Calculated properties

Crystal & Space group & Case & observed & Method & Remark & Result \\
\hline
WMoS4 & Amm2 & - & WMoS4 (alloy, P63/mmc): band gap = 1.4 eV (photoluminescence at ambient conditions) & r²SCAN+rVV10 & - & calculated band gap 1.1 eV \\
Ca3Mn2Si4O14 & C2/c & at 600 K & - & r²SCAN+U & - & phononic part of the thermal conductivity 1.5 W/m·K; monoisotopic lattice thermal conductivity 1.5 W/m·K; phonon thermal conductivity for a grain size of 100 nm 1.5 W/m·K; phonon thermal diffusivity 0.49 mm²/s; isochoric volumetric heat capacity 3.10 MJ/(m³ K); specific-heat-weighted anharmonic phonon linewidth in percent of frequency 5.7 \\
BaSr$_3$Sb$_2$O & I4mm & at 300 K & - & r²SCAN+rVV10 & - & median v$_g$ of heat-carrying phonons along the κ$_{max}$ direction 1.7 km/s; median τ$_{ph}$ (heat carriers, highest-κ direction) 10 ps \\
Hf$_5$Ge$_3$ & P6$_3$/mcm & at 300 K & - & DFT (r2SCAN) & metallic, and in good metals electrons carry most of the heat; the lattice part leaves out scattering by electrons, so may be too high & κ$_e$ (Wiedemann–Franz, 300 K) 20 W/m·K; phononic part of the thermal conductivity 8.5 W/m·K; monoisotopic lattice thermal conductivity 8.8 W/m·K; phonon thermal conductivity for a grain size of 100 nm 4.9 W/m·K; phonon thermal diffusivity 4.1 mm²/s; isochoric volumetric heat capacity 2.08 MJ/(m³ K); specific-heat-weighted anharmonic phonon linewidth in percent of frequency 0.62 \\
elpasolite Cs$_2$NaScF$_6$ & - & - & - & DFT (r2SCAN) & - & ε$_{inf}$ 2.29; ε$_{ionic}$ 4.68; optical index n 1.51; birefringence 0.000; reflectivity below the band gap 0.042; electronic dipole polarizability 12.3 Å³ per formula unit \\
Hf$_4$GaGe & I422 & - & - & DFT (r2SCAN) & - & critical temperature T$_c$ (Coulomb pseudopotential μ* = 0.10) 0.21 K; critical temperature T$_c$ (Coulomb pseudopotential μ* = 0.16) 0.00 K \\
MgCdSe$_2$ & P3m1 & - & - & r²SCAN+rVV10 & without LO-TO splitting & ω$_{max}$(Γ) 278 cm⁻¹ \\
Mg$_{31}$ZnO$_{32}$ & Pm$\bar{3}$m & - & - & DFT (r2SCAN) & - & position of the strongest infrared absorption band 396 cm⁻¹; highest infrared intensity among the vibrational modes 34920 km/mol; total IR intensity 38108 km/mol; max. polar LO freq. 715 cm⁻¹ \\
Ca$_4$Al$_6$O$_{13}$ & I$\bar{4}$3m & - & - & DFT (r2SCAN) & - & valence band edge slope dE_v/dT at 300 K with fixed lattice parameters 0.49 meV/K; fixed-lattice zero-point renormalisation of the valence band edge 636 meV; valence band edge shift at 300 K (fixed lattice) 739 meV \\
C$_4$H$_2$N$_5$O$_6$Rb & Pc & - & - & r²SCAN+rVV10 and r²SCAN & - & single-crystal elastic constant C44 7.9 GPa; single-crystal elastic constant C55 10.3 GPa; single-crystal elastic constant C66 20.9 GPa; single-crystal elastic constant C15 4.3 GPa; single-crystal elastic constant C25 3.3 GPa; single-crystal elastic constant C35 8.8 GPa \\
Ag$_4$TeO$_5$ & I4/m & - & - & DFT (r2SCAN) & - & percent change in lattice parameter a per 1% change in volume 0.47; percent c-axis strain at 1% volumetric strain 0.07 \\
V$_2$O$_3$ & P$\bar{1}$ & at 300 K & - & r²SCAN+U & - & phononic part of the thermal conductivity 15 W/m·K; monoisotopic lattice thermal conductivity 15 W/m·K; phonon thermal conductivity for a grain size of 100 nm 9.4 W/m·K; phonon thermal diffusivity 4.9 mm²/s; isochoric volumetric heat capacity 2.98 MJ/(m³ K); specific-heat-weighted anharmonic phonon linewidth in percent of frequency 1.3 \\